Computed values

DFT-PBEsol run on Sc2BiLaO6 (R3) finished: atomic volume = 13.3 Å³/atom
DFT-PBEsol run on InSb2S (P-1) finished: E_form = -0.19 eV per atom
BEEF-vdW run on Hg3SeTe2 (I-4m2), -0.75% uniaxial strain along [100] finished: calculated energy band gap = 0.00 eV
DFT-HSE06 run on PbHgSSe (P63mc) finished: E_form = -0.30 eV per atom
DFT-r2SCAN run on tetragonal STO, +2% uniaxial strain along [100] finished: atomic volume = 12.0 Å³/atom; vs lab value: unstrained SrTiO3 (I4/mcm): volume = 11.84 Å³/atom (diffraction)
DFT-r2SCAN run on Al2CO (P-4m2) finished: E_form = -1.47 eV per atom
DFT-r2SCAN run on zinc-blende aluminum nitride, -1.5% uniaxial strain along [111], other dimensions held finished: mean nearest-neighbour distance = 1.874 angstrom, shortest Al–neighbor distance in the first coordination shell = 1.874 angstrom, longest Al–neighbour distance in the first coordination sphere = 1.884 angstrom
PET-OMAD-S (machine-learned potential) run on Ca4Zn2SbAsBi2 (Cm) (remark: without LO-TO splitting) finished: highest-frequency Γ mode without LO–TO splitting = 247 cm⁻¹
DFT (LDA) run on PbCaTeBr2 (P2/m) finished: calculated energy band gap = 1.81 eV
SCAN run on SnCd4S5 (I4/mmm) finished: electronic DOS in a window of about ±0.2 eV centered on the Fermi energy = 0.085 states/eV per atom
DD-RSH-CAM run on ZrO2 (P42/nmc), at 15 GPa finished: calculated energy band gap = 6.65 eV; vs lab value: ZrO2 (tetragonal, P42/nmc) at ambient pressure: band gap = 5.8 eV
DFT-PBEsol run on Pb3Sn2Se2Te3 (R3m), -1.6% uniaxial strain along [1-100] (remark: without LO-TO splitting) finished: highest-frequency Γ mode without LO–TO splitting = 143 cm⁻¹
DFT-PBEsol run on SnMg3O (Pm-3m) finished: E_form = -1.12 eV per atom
GFN1-xTB (tight binding) run on Sn2Si3Ge5 (R3m), +1.5% shear strain between [0001] and [1-100] finished: energy relative to the unstrained structure = 0.447 meV atom⁻¹, shear stress τ = 0.381 GPa
LDA+U run on Co3HoB2 (P6/mmm), +1.5% uniaxial strain along [11-20] finished: net magnetization = 0.67 Bohr magnetons per atom; vs lab value: unstrained Co3HoB2 (P6/mmm): saturation moment per atom = 1.627 μB (magnetization at 4.2 K up to 7 T)
DFT (LDA) run on Zr3GeO8 (C2/m) (remark: doubtful: it includes the strain energy of another functional's geometry) finished: E_form = -3.31 eV per atom
HSEsol+SOC run on Pb3C2Ge (Imm2) finished: atomic volume = 21.3 Å³/atom
DFT-PBEsol run on Rh2TiHf3 (P4mm) finished: atomic volume = 17.4 Å³/atom
DFT-PBEsol run on GeSi5C5Sn (P3m1), at 10 GPa (remark: without LO-TO splitting) finished: highest-frequency Γ mode without LO–TO splitting = 922 cm⁻¹
DFT-HSE06 run on Mg2K2PAs (P4mm) finished: calculated minimum direct band gap = 2.248 eV
PET-OMat-S (machine-learned potential) run on Ge9Si (R3m) finished: incompressibility = 58 GPa
DFT-PBEsol run on Nb2TaZr (Fm-3m) finished: electronic DOS in a window of about ±0.2 eV centered on the Fermi energy = 1.646 states/eV per atom, average vF = 4.534 10⁵ m/s, VRH shear modulus G = 30.86 GPa, VRH-averaged elastic modulus E = 87.04 GPa, elastic constant C11 = 217.4 GPa, elastic constant C12 = 133.2 GPa
HSE06+BSE run on KH (P63/mmc) finished: EB of the lowest-lying direct exciton = 1.315 eV, energy of the first bright exciton = 3.364 eV, n_BSE(589 nm) = 2.014; vs lab value: KH (Fm-3m): refractive index = 1.453 (at 589 nm, 298 K)
AM05 run on Zn4SrSi3 (P4/mmm) finished: calculated energy band gap = 0.00 eV
MACE-MPA-0 (machine-learned potential) run on NbB3 (R-3m), on the lattice of MoB3 finished: wavenumber of the lowest-lying optical phonon at the Brillouin zone centre (negative if imaginary) = 207.6 cm⁻¹
PBE0 run on Al2AsPSe8 (P1), on the lattice of Sc2AsPSe8 finished: calculated minimum direct band gap = 2.157 eV
DFT (LDA) run on HgCd2S2Se (P1) finished: atomic volume = 20.8 Å³/atom
HSE12+SOC run on Cs2ZrCl6 (P-3m1), +1.5% uniaxial strain along [1-100] finished: atomic volume = 33.0 Å³/atom; vs lab value: unstrained Cs2ZrCl6 (Fm-3m): volume = 31.50 Å³/atom (diffraction)
DFT-HSE06 run on NaSnBr3 (Cmc21), +1% biaxial strain in the (010) plane finished: calculated minimum direct band gap = 3.179 eV
DFT-PBEsol run on In5As3Sb2 (I-4m2) finished: incompressibility = 50 GPa
CAM-B3LYP run on SnTiBa2O6 (Fm-3m), at 6 GPa finished: atomic volume = 13.0 Å³/atom
MS0 run on L12 CrPd3 (Pm-3m), -1.5% uniaxial strain along [001] finished: net magnetization = 0.00 Bohr magnetons per atom